Computed values

| formula | symmetry | case | measured | method | average volume per atom [Å³/atom] |
|---|---|---|---|---|---|
| SiGeO₄ | I4̄ | - | - | SevenNet-l3i5 (machine-learned potential) | 16.0 |
| TiNi3 | Pmmn | - | TiNi3 (P63/mmc): volume 11.67 Å³/atom (diffraction) | PET-OMat-S (machine-learned potential) | 11.7 |
| RhBaO₆Br | P312 | - | - | vdW-DF | 16.1 |
| Pd₁₂WMg₃ | P4/mmm | - | - | PBEsol | 14.8 |
| C₈H₂Cl₄O₄ | C2/m | at 6 GPa | - | PET-OMat-S+D3(BJ) (machine-learned potential) | 11.5 |
| Y2Cr2C3 | C2/m | +1% biaxial strain in the (001) plane | - | HSE06 | 13.3 |
| CuZn2P2O8 | P-1 | - | - | HSE06 | 11.3 |
| Ga₂Co₂Ge | P3̄m1 | - | - | N12 | 13.2 |
| VReFe4 | F-43m | -1% biaxial strain in the (001) plane | - | LDA | 10.9 |
| Ag2HgSiSTe3 | Cm | - | - | r2SCAN | 29.4 |
| HgAg₂SiSe₂Te₂ | Cm | Cm atomic arrangement with 58% mixed pairs | - | PBEsol | 27.7 |
| GaNiV₆ | Pm3̄ | - | - | PBEsol | 12.7 |